Calculated properties

We ran rSCAN on t-hafnia and found that its computed energy gap is 4.79 eV. Experimentally, HfO2 (phase not stated) has a band gap of 5.55 eV.
We ran SCAN on IrPtSi2 in Pmn21 (on the lattice of IrNiSi2) and found that its computed energy gap is 0.00 eV.
When AlGaIn₂O₆ in P6̄m2 ((0001) in-plane biaxial strain of +0.5%) is calculated with GGA-PBE, the computed energy gap is 1.84 eV.
We ran GGA-PBE on AuH₄Tl in Cmmm and found that its computed energy gap is 0.00 eV.
When cubic mercury(II) fluoride is calculated with r2SCAN meta-GGA, the computed energy gap is 1.44 eV.
We ran GGA-PBEsol on Ni8CN in P4/mmm (spins ferromagnetic) and found that its computed energy gap is 0.00 eV.
When a sheet of InGaSe2 (+3% biaxial strain in its plane) is calculated with BLYP, the computed energy gap is 0.56 eV.
We ran HSE06@PBE on Al₃La₂LuO₉ in Cmmm (P = 7.5 GPa) and found that its computed energy gap is 5.05 eV.
We ran DFT-LDA on a 2D form of SeTeZr (keeping the MoSeTe lattice) and found that its computed energy gap is 0.00 eV.
We ran HSE06@PBE on AsGaInP in R3m (under uniaxial strain of -1.5% in the [112̄0] direction) and found that its computed energy gap is 0.75 eV.
When HO₂Sc in P6₃/mmc is calculated with rev-vdW-DF2, the computed energy gap is 3.67 eV.
When vacancy-ordered double perovskite Cs2TeCl6 in Fm-3m is calculated with HSE06 hybrid DFT, the computed energy gap is 3.59 eV. When it is measured, the optical gap is 3.15 eV (powder, 300 K, UV-vis absorption).